Computed values

With DFT-PBEsol, we obtain for Sr2HfTiO6 (I4/m) (+2% biaxial strain in the (110) plane) a lattice constant c of 8.211 Å, a density of 6.359 g/cm³, a mean distance to the nearest neighbour of 2.112 Å, a shortest distance from Sr to its first shell of neighbours of 2.624 Å, a longest distance from Sr to its first shell of neighbours of 3.156 Å and a strain normal to the (110) plane of -1.079 %.
With MACE-MPA-0 (machine-learned potential), we obtain for sudburyite (PdSb) (+1.5% biaxial strain in the (10-10) plane) (remark: without LO-TO splitting) a highest zone-center phonon of 170 cm⁻¹.
With PET-OMat-S (machine-learned potential), we obtain for Rh₂Sn (Pnma) (-1% uniaxial strain along [010]) a volume of 16 Å³ per atom. Measurements on unstrained Rh2Sn (Pnma) find a volume of 15.94 Å³/atom (diffraction).
Calculations on MnCl2 (P-3m1) with DFT (LDA) (remark: not the ground state) yield a calculated band gap of 1.2 eV.